{"compound": "Rb2CrF6", "space_group": "Fm-3m", "method": "revTPSS", "remark": "doubtful: the average over energy may be far from the value at the Fermi level itself, and can even change the other way", "density of states within about 0.2 eV of the Fermi level [states/eV per atom]": 0.839}
{"compound": "CdHf5", "space_group": "P-62m, hexagonal", "method": "DFT (PBEsol)", "density of states within about 0.2 eV of the Fermi level [states/eV per atom]": 0.779}
{"compound": "TaCo3", "space_group": "R-3m", "system": "at 15 GPa", "lab value": "TaCo3 (α, Cu3Au type, Pm-3m) at ambient pressure: density = 12.25 g/cm³ (X-ray density, metastable phase, X-ray diffraction); TaCo3 (R-3m) at ambient pressure: a = 5.186, c = 18.87 Å (diffraction)", "method": "DFT (PBEsol)", "lattice constant a [Å]": 5.006, "lattice constant c [Å]": 18.21, "density [g/cm³]": 13.53, "mean distance to the nearest neighbour [Å]": 2.420, "shortest distance from Co to its first shell of neighbours [Å]": 2.365, "longest distance from Co to its first shell of neighbours [Å]": 2.641}
{"compound": "rhombohedral aluminium trifluoride", "system": "+3% biaxial strain in the (0001) plane", "lab value": "unstrained AlF3 (R-3c): band gap = 11.0 eV (approximate value)", "method": "HSE06@PBE", "calculated band gap [eV]": 9.90}
{"compound": "KLiMn3O6", "space_group": "C2, monoclinic", "system": "at 12 GPa", "method": "DFT (PBEsol)", "volume [Å³/atom]": 10.3}
{"compound": "Mn6RuPtC2", "space_group": "P4/mmm, tetragonal", "method": "SevenNet-l3i5 (machine-learned potential)", "formation energy [eV/atom]": -0.09}
{"compound": "YScP2", "space_group": "P4/mmm", "method": "r2SCAN meta-GGA", "density of states within about 0.2 eV of the Fermi level [states/eV per atom]": 0.083}
{"compound": "Sr2Co2O5", "space_group": "Cc, monoclinic", "method": "PBE+U", "formation energy [eV/atom]": -2.19}
{"compound": "GaBN2", "space_group": "P3m1", "method": "WC", "mean electron effective mass [m_e]": 0.36}
{"compound": "gallium monotelluride (GaTe)", "system": "2D sheet, +1.5% biaxial strain in its plane", "method": "DFT (PBEsol)", "lowest optical phonon at the zone centre (negative if imaginary) [cm⁻¹]": 43.15}
{"compound": "LiSbSe2", "space_group": "P3m1, trigonal", "method": "DFT (PBEsol)", "formation energy [eV/atom]": -0.53}
{"compound": "B20 nickel monosilicide", "space_group": "P213, cubic", "method": "DFT (PBEsol)", "density of states within about 0.2 eV of the Fermi level [states/eV per atom]": 0.329}